Calculated properties

DFT (PBEsol) gives a (001) slab of Fe₃Ni₂ in Immm (6.6 Å slab) an E_vac − EF of 4.60 eV.
DFT-LDA gives a (100) slab of SnSi₂CGe₂ in Imm2 (5.4 Å slab) an E_vac − EF of 4.86 eV.
DFT-LDA predicts that a (001) slab of rock-salt ScN (11.2 Å slab) has an E_vac − EF of 3.85 eV.
optB88-vdW gives a (100) slab of SrCu₂Ge₂ in I4/mmm (6.3 Å slab) an E_vac − EF of 4.04 eV.
DFT-LDA predicts that a sheet of 1T-NbSe2 in P-3m1 (2 layers) has an E_vac − EF of 5.11 eV. Measurements on NbSe2 (P63/mmc) find a work function of 5.9 eV.
DFT-LDA gives a (110) slab of Ru₂IrNi₂Al₅ in P4mm (8.4 Å slab) an E_vac − EF of 5.04 eV.
r2SCAN meta-GGA predicts that a (110) slab of Ru₃Ni in Cmc2₁ (4.5 Å slab) has an E_vac − EF of 4.84 eV.
DFT (PBE) predicts that a two-dimensional crystal of NbSSe (remark: doubtful) has an E_vac − EF of 5.35 eV.
DFT (PBE) gives a two-dimensional crystal of MoTe₂ in P2₁/m (1 layer thick) an E_vac − EF of 4.50 eV. Experimentally, MoTe2 (1T' (monoclinic), P21/m) has a work function of 4.5 eV (film, UPS).
DFT (PBE) predicts that a (100) slab of PdNiGeSi in Pmn2₁ (6.7 Å slab) has an E_vac − EF of 4.51 eV.
DFT (PBEsol) predicts that a (100) slab of W₂Co₂CSe in Pmn2₁ (7.6 Å slab) has an E_vac − EF of 4.76 eV.
r2SCAN+SOC predicts that a (101) slab of CuAl2-type Zr₂Rh (4.2 Å slab) has an E_vac − EF of 3.61 eV.